DFT results

r²SCAN predicts that cubic AuF6Hf [#225] (remark: doubtful) has a V/N of 19.0 Å³ per atom.
AM05 gives 3C-CSi ((111) biaxial strain, ε_∥ = +2%, ε_⊥ = 0) a static dielectric constant κ of 10.6. In experiments on unstrained CSi (zincblende, F-43m), the static permittivity is 9.72 (low frequency).
r2SCAN+rVV10 gives monoclinic Br [#12] (at a pressure of 2 GPa) a V/N of 29.0 Å³ per atom. When Br (Cmce) at ambient pressure is measured, the volume is 32.25 Å³/atom (80 K, diffraction).
LDA gives cubic GaSc3 [#221] an enthalpy of formation of -0.37 eV per atom.
PBEsol+U+SOC predicts that cubic CuF6Rb2Tl [#225] has an electronic DOS in a window of about ±0.2 eV centered on the Fermi energy of 0.306 states/eV per atom, a maximum atom-resolved spin moment of 0.464 μB and a max. abs. orbital moment on a single atom of 0.065 μB.
SevenNet-0 (machine-learned potential) gives hexagonal Ir2Si [#189] a lowest zone-center optical phonon frequency (negative if imaginary) of -93.67 1/cm.
HSE06 predicts that tetragonal NiRu2W3 [#123] has a K_0 of 311 GPa.
PET-MAD-S 1.6 (machine-learned potential) predicts that orthorhombic Ga3Sc2 [#71] has a K_0 of 84 GPa.
vdW-DF-cx gives SrCa2TeN4 [Pmn21] a theoretical energy band gap of 1.69 eV.
PBEsol predicts that CoNiZnO4 [Imma] (at 5 GPa) has an electronic DOS in a window of about ±0.4 eV centered on the Fermi energy of 0.341 states/eV per atom, a spin polarization near the Fermi level of 67.37 % and a maximum atom-resolved spin moment of 0.786 μB.
vdW-DF3-opt2 predicts that orthorhombic LaOS [#64] (under +3.6% shear between [100] and [001]) has a ΔE vs. the undeformed cell of 2.512 meV atom⁻¹ and a shearing stress (τ) of 1.154 GPa.
PBEsol predicts that tetragonal AlB2InN4 [#121] has an elastic constant C33 of 454.7 GPa, an elastic constant C44 of 158.4 GPa, a Voigt-Reuss-Hill Poisson ratio ν_VRH of 0.254, an empirically estimated Vickers hardness of 21.43 GPa, a polycrystalline longitudinal sound velocity of 9.207 km s⁻¹ and a polycrystalline shear wave velocity of 5.286 km s⁻¹.
r2SCAN-L gives hexagonal FeGe [P6/mmm] (+1.5% uniaxial strain along [0001]) an electronic DOS in a window of about ±0.2 eV centered on the Fermi energy of 0.805 states/eV per atom, a spin polarization near the Fermi level of -1.90 % and a maximum atom-resolved spin moment of 1.948 μB. When unstrained FeGe (P6/mmm) is measured, the ordered moment is 1.7 μB (for Fe, roughly).
TPSS gives tetragonal IrNiSi [#129] an electronic DOS in a window of about ±0.2 eV centered on the Fermi energy of 0.787 states/eV per atom.
PET-MAD-S 1.6 (machine-learned potential) predicts that orthorhombic MgPb3Se2Te2 [#35] has an enthalpy of formation of -0.71 eV per atom.
PET-MAD-S 1.6 (machine-learned potential) gives rhombohedral CdCl6Si [#148] an elastic constant C44 of 19.61 GPa, a Voigt-Reuss-Hill Poisson ratio ν_VRH of 0.267, a polycrystalline longitudinal sound velocity of 4.252 km s⁻¹, a polycrystalline shear wave velocity of 2.397 km s⁻¹ and a θ_D from the mean sound velocity of 282.9 K.
r²SCAN gives monoclinic AlAs2Ga3N2 [#6] (-1% (001) biaxial strain) a lattice constant a of 4.896 Å, a b of 3.557 Å, a unit-cell edge length c of 7.351 Å, a density of 5.370 g/cm^3, an avg. NN distance r_NN of 2.046 Å and a distance from arsenic to the closest atom in its first coordination shell of 2.356 Å.
LDA predicts that tetragonal Al5MgMn2 [#139] (remark: doubtful: it includes the strain energy of another functional's geometry) has an enthalpy of formation of -0.06 eV per atom.
PBEsol predicts that orthorhombic Mg3O4Zn [#47] has a lowest zone-center optical phonon frequency (negative if imaginary) of 150.6 1/cm, an orientationally averaged electronic relative permittivity ε_r,∞ of 3.628 and a mean long-wavelength refractive index of 1.905.
r²SCAN gives tetragonal Ba2O9SnZr3 [#123] (remark: doubtful) a m_h* (harmonic average over directions) of 1.704 mₑ.
optPBE-vdW predicts that monoclinic Si5Sn3Y4 [#5] has a V/N of 23.5 Å³ per atom.
r²SCAN predicts that hexagonal Ga2Lu3RuZn3 [#189] (at the lattice parameters of Sc3RuGa2Zn3) has an electronic DOS in a window of about ±0.2 eV centered on the Fermi energy of 0.800 states/eV per atom, an elastic constant C11 of 156.1 GPa, an elastic constant C12 of 88.20 GPa, an elastic constant C13 of 116.5 GPa, an elastic constant C33 of 148.7 GPa and an elastic constant C44 of 65.36 GPa.
r²SCAN gives Mn4Se2STe [I-42m] (on the lattice of Zn4Se2STe) a net magnetic moment μ of 2.49 μB/atom.
SevenNet-0 (machine-learned potential) gives trigonal CoNiP4W2 [#164] a G_VRH of 38.31 GPa, a Young's modulus (Voigt–Reuss–Hill average) of 107.3 GPa, an elastic constant C11 of 190.9 GPa, an elastic constant C12 of 162.1 GPa, an elastic constant C13 of 164.8 GPa and an elastic constant C33 of 288.0 GPa.
r²SCAN gives trigonal Fe2In3 [#164] (+2% (0001) biaxial strain) a V/N of 19.9 Å³ per atom.
r²SCAN gives rhombohedral BiCuIn2 [#160] (at a pressure of 3 GPa) an electronic DOS in a window of about ±0.2 eV centered on the Fermi energy of 0.402 states/eV per atom and an average v_F of 9.655 10⁵ m/s.
r²SCAN predicts that hexagonal Ag9InSn2 [#187] (+1.5% (0001) biaxial strain) has a lattice strain Δd/d_0 of the (0001) planes of -1.267 %.
r2SCAN+D3(BJ) gives C16H10ZnN4S4 [C2] a V/N of 12.0 Å³ per atom.
PBEsol gives Li2CuPS4 [I-42m] a median photon energy of the optical transitions of 5.514 eV.
mBEEF predicts that rhombohedral AlMnO6Sc2 [#146] has an electronic DOS in a window of about ±0.2 eV centered on the Fermi energy of 0.408 states/eV per atom, a spin polarization near the Fermi level of 100 % and a maximum atom-resolved spin moment of 3.752 μB.
r2SCAN+D3(BJ) predicts that anorpiment (As2S3) [#2] (at a pressure of 0.5 GPa) has a V/N of 23.9 Å³ per atom. Measurements on As2S3 (P-1) at ambient pressure find a volume of 24.42 Å³/atom (diffraction).
r²SCAN predicts that tetragonal FeGe2RhSr2 [#115] (at the lattice parameters of Sr2RhFeSi2) has a theoretical energy band gap of 0.00 eV.